Crystal; Space group; System; lab value; Method; Remark; Result
YSc2InN4; I-4m2; -; -; GGA-PBEsol; -; "lattice constant a 4.628 Å; length of lattice vector c 9.241 Å; ρ_calc 5.867 g/cm3; mean nearest-neighbor separation 2.241 Å; min. N–1NN distance 2.199 Å; longest N–X distance (X = first-shell neighbor) 2.421 Å"
4H-Ge; P63/mmc; started as P63/mmc; "Ge (Fd-3m): Young's modulus 128 GPa; Ge (diamond, Fd-3m): shear modulus 56.6 GPa (isotropic polycrystal average)"; GGA-PBE; -; "G_VRH 42.24 GPa; Young's modulus E in the Hill approximation 102.7 GPa; elastic tensor component C11 119.1 GPa; elastic tensor component C12 28.98 GPa; elastic tensor component C13 28.43 GPa; elastic tensor component C33 133.2 GPa"
La3CoBr3; Pm-3m; -; -; PET-OMat-S (machine-learned potential); -; heat of formation -1.2 eV/atom
ordered Sn0.75Ge0.25Te; R3m; -3.6% strain applied along the [11-20] axis; -; revPBE; doubtful: so small a gap may close between the k-points; calculated Eg 0.1 eV
PbCdSeTe; Amm2; -; -; GGA-PBEsol; -; "ρ_calc 7.620 g/cm3; mean nearest-neighbor separation 2.829 Å; lattice constant a 5.875 Å; b-axis lattice constant 6.150 Å; length of lattice vector c 6.348 Å; ⟨d⟩ from the Pb site to its 5 NNs 3.026 Å"
Sr2LaRuO6; R-3; -; -; r²SCAN; -; volume per atom 15 A^3/atom
CuInPI; I212121; under +1.5% shear between [010] and [001]; -; revPBE; doubtful: the differences between the cells may be largely numerical noise or rounding; electron effective mass 0.07 m_e
PtPdSi; F-43m; -; -; SCAN; -; "density of electronic states g(E) within roughly 0.2 eV on either side of the Fermi level 0.446 states/eV per atom; Fermi-surface average of vF 6.522 10⁵ m/s"
hexagonal sodium antimonide; -; +2% strain applied along the [1-100] axis; Na3Sb (hexagonal, Na3As type, P63/mmc): band gap 1.1 eV (n-type); HSE06@PBE; -; calculated direct gap Eg,dir 0.990 eV
TiTaNb2N4; R-3m; -; -; GGA-PBEsol; -; heat of formation -1.4 eV/atom
RuPb2TaO6; Fm-3m; (111) in-plane biaxial strain of -2%; -; GGA-PBE; -; "lattice constant a 8.030 Å; ρ_calc 10.18 g/cm3; mean nearest-neighbor separation 2.156 Å; min. Pb–1NN distance 2.795 Å; longest Pb–X distance (X = first-shell neighbor) 2.923 Å; strain along the (111) plane normal 2.513 %"
MgZnTe2; P3m1; -; -; GGA-PBEsol; -; heat of formation -0.6 eV/atom
smithsonite (zinc carbonate); -; -; a = 4.653 Å (smithsonite), density 4.398 g/cm³ (rhombohedral); GGA-PBEsol; -; "lattice constant a 4.659 Å; length of lattice vector c 14.89 Å; ρ_calc 4.462 g/cm3; mean nearest-neighbor separation 1.453 Å"
NbTi3O8; Pmm2; -; -; MACE-MPA-0 (machine-learned potential); -; min. optical phonon freq. at Γ (imag. as negative) 28.06 1/cm
MnFePd3Ni3; Pmm2; +1.6% strain applied along the [001] axis; -; GGA-PBEsol; -; "lattice constant a 3.674 Å; b-axis lattice constant 3.704 Å; length of lattice vector c 7.395 Å; ρ_calc 10.00 g/cm3; mean nearest-neighbor separation 2.571 Å; min. Pd–1NN distance 2.557 Å"
TiMoCo4; F-43m; -; -; GGA-PBEsol; -; heat of formation -0.1 eV/atom
perovskite potassium magnesium fluoride; -; -; electronic permittivity 1.85 (single crystal, infrared reflectivity at room temperature), refractive index 1.404 (at 632.8 nm); GGA-PBE; -; "⟨ε∞⟩ 2.101; directionally averaged long-wavelength refractive index 1.450; refractive index difference ne − no 0.000"
gallium selenide (GaSe); -; ultrathin sheet; -; r²SCAN; -; calculated direct gap Eg,dir 2.583 eV
Sn3S4Se2; P3m1; -; -; PBE+D3(BJ); -; electron effective mass 0.34 m_e
Hf2Ti2TaN5; R3m; -; -; SevenNet-0 (machine-learned potential); -; compression modulus 283 GPa
Cu2AlInTe4; I-4; -; -; PET-OMat-S (machine-learned potential); -; min. optical phonon freq. at Γ (imag. as negative) 48.31 1/cm
Ba2TiRuO6; P4/mmm; -; -; SevenNet-l3i5 (machine-learned potential); without LO-TO splitting; highest optical phonon frequency at Γ 587 1/cm
Ba3HfTi2O9; Amm2; +2.4% uniaxial strain along [001]; -; r²SCAN; doubtful; "reciprocal of the direction-averaged inverse hole effective mass 1.330 m_e; ΔE vs. the undeformed cell 4.333 meV/atom"
HgZnTe2; P-4m2; +3% biaxial strain in the (110) plane; -; GGA-PBE; -; min. optical phonon freq. at Γ (imag. as negative) 31.53 1/cm